{"formula": "BaI2·2H2O", "sg": "No. 15", "xc": "an estimate of Ce³⁺'s light (PBEsol ΔSCF and a learned potential's force constants)", "predicted Stokes shift ΔS of the Ce³⁺ activator [eV]": 0.53, "estimated PL linewidth of each Ce(III) doublet component at room temperature [meV]": 282}
{"formula": "Lu2Sn2O7 (lutetium stannate)", "sg": "No. 227", "xc": "an estimate of Ce³⁺'s light (r2SCAN+U ΔSCF and a learned potential's force constants)", "predicted Stokes shift ΔS of the Ce³⁺ activator [eV]": 0.35, "estimated PL linewidth of each Ce(III) doublet component at room temperature [meV]": 262}
{"formula": "Br3GdI3Na3", "sg": "No. 146", "xc": "an estimate of Ce³⁺'s light (r2SCAN+U ΔSCF and a learned potential's force constants)", "predicted Stokes shift ΔS of the Ce³⁺ activator [eV]": 0.09, "estimated PL linewidth of each Ce(III) doublet component at room temperature [meV]": 112}
{"formula": "Gd2SiO5 (gadolinium oxyorthosilicate)", "sg": "No. 14", "xc": "an estimate of Ce³⁺'s light (r2SCAN+U ΔSCF and a learned potential's force constants)", "predicted Stokes shift ΔS of the Ce³⁺ activator [eV]": 0.37, "estimated PL linewidth of each Ce(III) doublet component at room temperature [meV]": 252}
{"formula": "scheelite strontium tungstate", "xc": "an estimate of Ce³⁺'s light (r2SCAN+U ΔSCF and a learned potential's force constants)", "predicted Stokes shift ΔS of the Ce³⁺ activator [eV]": 0.27, "estimated PL linewidth of each Ce(III) doublet component at room temperature [meV]": 221}
{"formula": "B2S6Sr3", "sg": "No. 15", "xc": "an estimate of Ce³⁺'s light (PBEsol ΔSCF and a learned potential's force constants)", "predicted Stokes shift ΔS of the Ce³⁺ activator [eV]": 0.38, "estimated PL linewidth of each Ce(III) doublet component at room temperature [meV]": 238}
{"formula": "CaLu2O4", "sg": "Pnma", "xc": "an estimate of Ce³⁺'s light (r2SCAN+U ΔSCF and a learned potential's force constants)", "predicted Stokes shift ΔS of the Ce³⁺ activator [eV]": 0.38, "estimated PL linewidth of each Ce(III) doublet component at room temperature [meV]": 244}
{"formula": "calcite-type strontium carbonate", "xc": "an estimate of Ce³⁺'s light (PBEsol ΔSCF and a learned potential's force constants)", "predicted Stokes shift ΔS of the Ce³⁺ activator [eV]": 0.19, "estimated PL linewidth of each Ce(III) doublet component at room temperature [meV]": 182}
{"formula": "Sr3Sc4O9", "sg": "R3", "case": "site: Sr1", "xc": "an estimate of Ce³⁺'s light (PBEsol ΔSCF and a learned potential's force constants)", "predicted Stokes shift ΔS of the Ce³⁺ activator [eV]": 0.51, "estimated PL linewidth of each Ce(III) doublet component at room temperature [meV]": 300}
{"formula": "Ba2CaTeO6", "sg": "Fm-3m", "xc": "an estimate of Ce³⁺'s light (r2SCAN+U ΔSCF and a learned potential's force constants)", "predicted Stokes shift ΔS of the Ce³⁺ activator [eV]": 0.30, "estimated PL linewidth of each Ce(III) doublet component at room temperature [meV]": 262}
{"formula": "Lu2GeO5", "sg": "C2/c", "xc": "an estimate of Ce³⁺'s light (r2SCAN+U ΔSCF and a learned potential's force constants)", "predicted Stokes shift ΔS of the Ce³⁺ activator [eV]": 0.46, "estimated PL linewidth of each Ce(III) doublet component at room temperature [meV]": 275}
{"formula": "Cl2GdI", "sg": "No. 11", "xc": "an estimate of Ce³⁺'s light (PBEsol ΔSCF and a learned potential's force constants)", "predicted Stokes shift ΔS of the Ce³⁺ activator [eV]": 0.26, "estimated PL linewidth of each Ce(III) doublet component at room temperature [meV]": 196}
{"formula": "BrFHLa", "sg": "No. 166", "xc": "an estimate of Ce³⁺'s light (r2SCAN+U ΔSCF and a learned potential's force constants)", "predicted Stokes shift ΔS of the Ce³⁺ activator [eV]": 0.59, "estimated PL linewidth of each Ce(III) doublet component at room temperature [meV]": 357}
{"formula": "CaGeMgO4 olivine", "xc": "an estimate of Ce³⁺'s light (r2SCAN+U ΔSCF and a learned potential's force constants)", "predicted Stokes shift ΔS of the Ce³⁺ activator [eV]": 0.42, "estimated PL linewidth of each Ce(III) doublet component at room temperature [meV]": 275}
{"formula": "BaLi2S2", "sg": "No. 164", "xc": "an estimate of Ce³⁺'s light (PBEsol ΔSCF and a learned potential's force constants)", "predicted Stokes shift ΔS of the Ce³⁺ activator [eV]": 0.26, "estimated PL linewidth of each Ce(III) doublet component at room temperature [meV]": 200}
{"formula": "PoSr2Te", "sg": "No. 129", "xc": "an estimate of Ce³⁺'s light (r2SCAN+U ΔSCF and a learned potential's force constants)", "predicted Stokes shift ΔS of the Ce³⁺ activator [eV]": 0.05, "estimated PL linewidth of each Ce(III) doublet component at room temperature [meV]": 83}